First-principles data

Ca4AsP11 in P1, no. 1, (100) plane strained biaxially by +1% by MACE-MPA-0 (machine-learned potential) => volume per atom 23.0 A^3/atom
manganese zinc cobalt selenide MnZn2CoSe4 in P-42m, no. 111 by HSE06 => volume per atom 24.3 A^3/atom
WNi2 intermetallic in Immm, no. 71 by HSE06 => volume per atom 12.0 A^3/atom
BiSCl in P21/m by vdW-DF-C09 => volume per atom 27.5 A^3/atom; vs experimental value: BiSCl (Pnma): volume = 25.33 Å³/atom (diffraction)
Ca4Au intermetallic in Pm-3m, no. 221 by HSE06 => volume per atom 39.9 A^3/atom
hafnium niobium antimonide Hf2NbSb in P4/mmm, no. 123 by r²SCAN => volume per atom 20.6 A^3/atom
TaAl4 intermetallic in I4/m, no. 87 by HISS+SOC => volume per atom 16.0 A^3/atom
B2AsN in P-4m2, no. 115 by PBEsol+D3(BJ) => volume per atom 9.3 A^3/atom
magnesium indium aluminum oxide MgInAlO4 in R3m, no. 160, +2% [0001] uniaxial strain by PET-MAD-S 1.6+D3(BJ) (machine-learned potential) => volume per atom 11.1 A^3/atom
Rb4SSe in P4/mmm by LAK => volume per atom 41.3 A^3/atom
barium oxide Ba4O3 in P-43m, no. 215, (111) plane strained biaxially by +3.6% by r2SCAN+D3(BJ) => volume per atom 32.4 A^3/atom
At2Cl in C2 by rVV10 => volume per atom 39.7 A^3/atom
FrCs4HBr4 in I4/m, +1.5% uniaxial strain along [100] by HSE06 => volume per atom 47.9 A^3/atom
Al4NAs2P in R3m, no. 160 by r²SCAN => volume per atom 18.9 A^3/atom
In2BiSbSe4 in P2/m, -0.8% biaxial strain in the (001) plane by r²SCAN => volume per atom 27.7 A^3/atom
Na2HgSiSe4 in I-42m by r2SCAN+D3(BJ)-ATM => volume per atom 27.7 A^3/atom